orthorhombic KFe₂S₃ in #63 / r²SCAN (remark: doubtful) / atomic volume 20.2 Å³ per atom [measured: volume = 22.56 Å³/atom (diffraction)]
Nb in Im-3m / MEAM (force field) / atomic volume 18.0 Å³ per atom [measured: volume = 18.07 Å³/atom (diffraction)]
hexagonal HfWN₂ in #187 / GGA-PBEsol / atomic volume 10.6 Å³ per atom
rutile MgF2 in P42/mnm / PET-MAD-S 1.6 (machine-learned potential) / atomic volume 10.8 Å³ per atom [measured: volume = 10.73 Å³/atom (diffraction)]
trigonal Ti₃SnSe₈ in #164 / DFT-LDA / atomic volume 21.6 Å³ per atom
trigonal CO₂ in #154 / PET-MAD-S 1.6 (machine-learned potential) / atomic volume 7.1 Å³ per atom [measured: CO2 (Pa-3): volume = 14.82 Å³/atom (150 K, diffraction)]
cubic CuIr₃ in #221 / GGA-PBEsol / atomic volume 13.6 Å³ per atom
monoclinic Sn₄Si₃Ge in #8 / GGA-PBE / atomic volume 28.3 Å³ per atom
α-NbPd₃ / SevenNet-0 (machine-learned potential) / atomic volume 15.8 Å³ per atom [measured: volume = 15.01 Å³/atom (diffraction)]
Fe8CN in Fm-3m / MACE-MPA-0 (machine-learned potential) / atomic volume 10.7 Å³ per atom
SnGe4C5 in F222 / r²SCAN / atomic volume 12.7 Å³ per atom
monoclinic Au₂P₃TeI₂ in #6 / optB88-vdW / atomic volume 26.6 Å³ per atom
rhombohedral Fe₂Ni₃ in #166 / GGA-PBEsol / atomic volume 10.7 Å³ per atom
Te3Se5 in Pm-3m / PBE+D3 / atomic volume 26.1 Å³ per atom
monoclinic InAlSb₂ in #8 / PET-OMat-S (machine-learned potential) / atomic volume 26.1 Å³ per atom
orthorhombic WZrSi₂ in #26 / PET-OMAD-S (machine-learned potential) / atomic volume 15.4 Å³ per atom
tetragonal Pb₂SSe in #123 / revPBE / atomic volume 29.2 Å³ per atom
rhombohedral Al₂PSb in #160 / SevenNet-l3i5 (machine-learned potential) / atomic volume 25.2 Å³ per atom
trigonal YCuOTe in #156 / GGA-PBE / atomic volume 21.5 Å³ per atom
monoclinic CdHgZn₂Se₃S in #6 / GGA-PBEsol / atomic volume 24.4 Å³ per atom
Na2TaNbS6 in R3 / GGA-PBEsol / atomic volume 20.9 Å³ per atom
tetragonal TiCrN₂ in #123 / GGA-PBEsol / atomic volume 8.9 Å³ per atom
rock-salt NbC in #225 / GGA-PBEsol / atomic volume 11.0 Å³ per atom [measured: volume = 11.16 Å³/atom (diffraction)]
orthorhombic Pd₂GeSi in #31 / PET-OMat-S (machine-learned potential) / atomic volume 15.8 Å³ per atom
monoclinic HfZrGe₂O₈ in #6 / GGA-PBE / atomic volume 12.0 Å³ per atom
hexagonal Sr₃AlN₃ in #176 / PET-OMat-S+D3(BJ) (machine-learned potential) / atomic volume 18.9 Å³ per atom
rock-salt ScN / r²SCAN / atomic volume 11.5 Å³ per atom [measured: volume = 10.94 Å³/atom (diffraction)]
K2RbCl3 in I4/mmm / GGA-PBEsol / atomic volume 32.1 Å³ per atom
orthorhombic PtSi in Pnma / r²SCAN / atomic volume 15.1 Å³ per atom [measured: volume = 14.79 Å³/atom (diffraction)]
CuAl2-type Zr₂Ni / r²SCAN / atomic volume 18.3 Å³ per atom [measured: volume = 18.47 Å³/atom (diffraction)]
monoclinic ZrTiNbN₃ in #5 / r²SCAN / atomic volume 10.8 Å³ per atom
cubic Rb₂KAsF₆ in #225 / PBEsol+D3(BJ) / atomic volume 17.8 Å³ per atom